1. orthorhombic sodium telluride (Na₂Te) in Pnma, phosphorus atom occupying a tellurium lattice site, 1 in 8: r2SCAN+rVV10 theoretical largest gap near EF 1.342 eV, theoretical gap between the highest occupied and lowest unoccupied levels 0.423 eV
2. trigonal tungsten sulfoselenide (WSeS) in P3m1: HSE06@PBE theoretical largest gap near EF 1.303 eV, theoretical gap between the highest occupied and lowest unoccupied levels 1.303 eV; vs experiment: WSeS (R3m): optical gap = 1.77 eV (film, 1 layer, 295 K, micro-photoluminescence peak)
3. diamond cubic silicon in Fd3̄m, neutral silicon self-interstitial, 54-atom cell: WC theoretical largest gap near EF 0.405 eV, theoretical gap between the highest occupied and lowest unoccupied levels 0.000 eV; vs experiment: undoped Si (diamond cubic, Fd-3m): band gap = 1.12 eV (300 K, absorptance spectroscopy with Tauc analysis)
4. CuAlTe2 in I-42d, Zn substituting for Al, 1 in 8: PBE+D3(BJ) theoretical largest gap near EF 1.115 eV, theoretical gap between the highest occupied and lowest unoccupied levels 0.000 eV; vs experiment: undoped CuAlTe2 (I-42d): band gap = 2.06 eV
5. orthorhombic thallium metavanadate (TlVO₃) in Pbcm, hydrogen atom occupying an oxygen lattice site (site 3 of 3), 1 in 24: PBEsol theoretical largest gap near EF 2.211 eV, theoretical gap between the highest occupied and lowest unoccupied levels 0.507 eV
6. Li3SrGaTe4 in P-43m, neutral Te vacancy, 36-atom cell: HSE06+D3(BJ) (remark: doubtful) theoretical largest gap near EF 1.349 eV
7. hexagonal BaTiO3 in P63/mmc, neutral Ti interstitial, 30-atom cell: PBE (remark: doubtful: the moment doesn't fit the electron count, so bands are partly filled on this k-mesh) theoretical largest gap near EF 1.425 eV, theoretical gap between the highest occupied and lowest unoccupied levels 0.000 eV; vs experiment: undoped BaTiO3 (P4mm): band gap = 3.4 eV (bulk)
8. SiGe5N8 in Pm, neutral Si-on-Ge antisite (site 1 of 5), 28-atom cell: PBE0 theoretical largest gap near EF 4.874 eV, theoretical gap between the highest occupied and lowest unoccupied levels 4.874 eV
9. trigonal Ga₂AlP₂As in P3m1, neutral arsenic-site vacancy, 24-atom cell: HSEsol theoretical largest gap near EF 0.815 eV, theoretical gap between the highest occupied and lowest unoccupied levels 0.000 eV
10. trigonal SnSSe in P3m1, chlorine atom occupying a selenium lattice site (site 2 of 3), 1 in 12: PBE+D3(BJ) (remark: doubtful) theoretical largest gap near EF 0.570 eV; vs experiment: SnSSe (alloy, P-3m1): band gap = 1.59 eV (nanostructure, diffuse reflectance)
11. calcite-type chromium borate: PBE theoretical largest gap near EF 1.471 eV, theoretical gap between the highest occupied and lowest unoccupied levels 1.471 eV
12. tetragonal Ca₂ZnN₂ in I4/mmm, neutral hydrogen at an interstitial site, 25-atom cell: PBEsol theoretical largest gap near EF 0.663 eV, theoretical gap between the highest occupied and lowest unoccupied levels 0.000 eV; vs experiment: undoped Ca2ZnN2 (crystalline Ca2ZnN2, I4/mmm): band gap = 1.6 eV (powder)
13. Hf₃S₅Te, neutral hafnium-site vacancy (6-fold site) in a sheet, 27-atom cell: HSE06 theoretical largest gap near EF 1.544 eV, theoretical gap between the highest occupied and lowest unoccupied levels 1.544 eV
14. Ga2PAs in R3m, neutral P-on-As antisite (site 1 of 2), 32-atom cell: PBEsol+SOC theoretical largest gap near EF 0.957 eV, theoretical gap between the highest occupied and lowest unoccupied levels 0.957 eV; vs experiment: undoped GaP0.5As0.5 (alloy, F-43m): band gap = 2.05 eV
15. trigonal ordered Cd₀.₅Zn₀.₅S in P3m1, neutral zinc self-interstitial, 36-atom cell: PBEsol theoretical largest gap near EF 0.811 eV, theoretical gap between the highest occupied and lowest unoccupied levels 0.811 eV
16. trigonal ordered Mg₀.₅Zn₀.₅O in P3m1, neutral oxygen-site vacancy (next to 4 Zn), 32-atom cell: HSE06@PBE theoretical largest gap near EF 2.865 eV, theoretical gap between the highest occupied and lowest unoccupied levels 2.865 eV; vs experiment: Mg0.5Zn0.5O (alloy): band gap = 4.5 eV (film, metastable solid solution)
17. molybdenite (molybdenum disulfide) in P6₃/mmc, under +1% of biaxial strain in the (0001) plane: non-SCC DFTB+LJ (tight binding) theoretical largest gap near EF 1.594 eV, theoretical gap between the highest occupied and lowest unoccupied levels 1.594 eV
18. monoclinic In₆Al₁₂CN₁₇ in Cm: HSE06 (remark: doubtful) theoretical largest gap near EF 1.131 eV, theoretical gap between the highest occupied and lowest unoccupied levels 1.131 eV
19. Mg2SnGeO6 in R3: HSEsol theoretical largest gap near EF 4.551 eV, theoretical gap between the highest occupied and lowest unoccupied levels 4.551 eV
20. trigonal W₃MoS₂Se₆ in P3m1: PBE theoretical largest gap near EF 0.549 eV, theoretical gap between the highest occupied and lowest unoccupied levels 0.549 eV
21. rhombohedral Mg₂GeSiO₆ in R3, neutral germanium self-interstitial, 40-atom cell: HSE06@PBE theoretical largest gap near EF 3.033 eV, theoretical gap between the highest occupied and lowest unoccupied levels 3.033 eV
22. Mg3ZnO4 in C2/m: HSE06@PBE theoretical largest gap near EF 5.150 eV, theoretical gap between the highest occupied and lowest unoccupied levels 5.150 eV
23. InGaAl4N6 in Cm: HSE06@PBE theoretical largest gap near EF 3.706 eV, theoretical gap between the highest occupied and lowest unoccupied levels 3.706 eV
24. orthorhombic Sc₂InAlN₄ in Pmm2, neutral aluminum-on-indium antisite, 32-atom cell: PBEsol theoretical largest gap near EF 1.196 eV, theoretical gap between the highest occupied and lowest unoccupied levels 1.196 eV